First-principles data

| formula | space group | functional | cell volume per atom [Å3/atom] | measured |
|---|---|---|---|---|
| dicobalt arsenide | #62 | r2SCAN | 12 | Co2As (P-62m): volume = 12.40 Å³/atom (diffraction) |